First-principles data

## monoclinic CoGe(010) (C2/m), thickness t = 9.3 Å
DFT-PBEsol results
work function: 4.91 eV

## AlNbO4 (Pbcn), N_O defect (next to 1 Al and 2 Nb), 1 of 32 replaced
DFT (r2SCAN) results
net spin moment of the cell: 1 μB
largest spin moment on one atom: 0.613 μB

## chalcopyrite AgAlTe2
WC results
calculated band gap: 1.20 eV
experiment: band gap 2.27 eV (300 K, room-temperature measurement quoted from Tell et al.)

## MnFe2Ni3(001) (P2/m), thickness t = 6.1 Å
DFT-PBEsol results
net magnetic moment: 1.75 μB per atom

## SiGeO4 (Cmmm)
PBEsol+D3 results
calculated widest gap near the Fermi level: 2.450 eV
calculated gap between filled and empty levels: 2.450 eV

## TaVN (P4/nmm), neutral vanadium-on-tantalum antisite, pure-element reservoirs, 24-atom supercell
DFT (LDA) results
remark: doubtful: it includes the strain energy of another functional's geometry
formation energy: 0.62 eV

## In4Se3S (Cm), sheet, 2 layers
PBEsol+D3 results
remark: doubtful
electron affinity: 4.63 eV

## Sc2GaIn3N6 (C2/m)
LAK results
remark: doubtful: it includes the strain energy of another functional's geometry
energy of mixing from ScInN2 and GaInN2 in the R-3m structure: 10.88 meV/atom

## zinc blende SiC
r²SCANh results
calculated widest gap near the Fermi level: 2.317 eV
calculated gap between filled and empty levels: 2.317 eV
experiment: band gap 2.36 eV (3C, approximate)

## skutterudite IrSb3, Vac_Ir⁰ defect, 32-atom supercell
DFT (r2SCAN) results
mean outward shift of the defect site's first shell of neighbours: -0.063 Å
largest shift of a host atom: 0.085 Å

## SnPtS4, sheet
hybrid DFT (HSE06) results
electron affinity: 4.64 eV

## MgIn3 (I4/mmm), (100) surface, 9.2 Å film
PBE+D3(BJ) results
calculated band gap: 0.00 eV

## YGa2 (P6/mmm), neutral Ga-on-Y antisite, 24-atom cell, Ga-rich
PET-MAD-S 1.6 (machine-learned potential) results
formation energy: 1.10 eV

## C, sheet
DFT (LDA) results
work function: 4.55 eV

## Al2CS (R-3m), Vac_C⁰ defect, pure-element reservoirs, 28-atom supercell
MACE-MPA-0 (machine-learned potential) results
formation energy: 1.19 eV

## NbAs (I41md)
MACE-MPA-0 (machine-learned potential) results
formation energy: -0.65 eV per atom

## PbCdTe2 (P63mc), sheet, 3-layer slab
DFT (LDA) results
remark: doubtful
work function: 3.18 eV

## SnSi2Ge3(010) (Imm2), 6.1 Å film with H-terminated surfaces
HSE06@PBE results
calculated smallest direct gap: 1.685 eV

## Na2H6SeSO10 (P1)
DFT (r2SCAN) results
remark: doubtful
hole mass (harmonic mean over directions): 8.158 m_e

## TiRhCoAl(110) (P4mm), thickness t = 8.5 Å
DFT (r2SCAN) results
work function: 4.58 eV

## Sn2CGe (R3m), (11-20) surface, 7.8 Å film
DFT-PBE results
electron affinity: 4.05 eV

## GaSe, Ga_Se⁰ defect in a sheet, supercell size: 32 atoms, chemical potential limit: Se-rich
DFT-PBEsol results
formation energy: 4.05 eV

## ZnTe(110) (F-43m), thickness t = 8.6 Å
DFT-PBE results
electron affinity: 3.17 eV
experiment: ZnTe (F-43m): electron affinity 3.5 eV (approximate value)

## Li2AuP(0001) (P63/mmc), thickness t = 7.8 Å
DFT (LDA) results
remark: doubtful: it includes the strain energy of another functional's geometry
surface energy: 0.50 J/m²

## MgZnO2 (P3m1), (11-20) surface, 8.2 Å film
hybrid DFT (HSE06) results
calculated smallest direct gap: 3.788 eV
experiment: MgZnO2 (alloy, P63mc): band gap 4.5 eV (film)

## HfZrO4(010) (Pmmn), thickness t = 7.2 Å
DFT-PBE results
ionization potential: 5.94 eV

## Ga3Al2NP4(11-20) (R3m), thickness t = 7.5 Å
DFT-PBEsol results
surface energy: 0.70 J/m²

## Ga4Sb3As (P-43m)
DFT-PBE results
longitudinal speed of sound in a polycrystal: 4.128 km/s
transverse speed of sound in a polycrystal: 2.428 km/s
elastic Debye temperature: 262.6 K

## Ni2SiGe(010) (Pmc21), thickness t = 17.0 Å
DFT-PBEsol results
density of states within about 0.2 eV of the Fermi level: 0.424 states/eV per atom

## TiCoSi (P-62m)
SCAN results
remark: doubtful: it includes the strain energy of another functional's geometry
formation energy: -0.76 eV per atom

## PtSeTe(11-20) (P3m1), thickness t = 3.9 Å
PET-MAD-S 1.6 (machine-learned potential) results
surface energy: 0.57 J/m²

## L12 Pd3Fe (Pm-3m), (111) surface, 8.8 Å film
DFT-PBE results
work function: 4.87 eV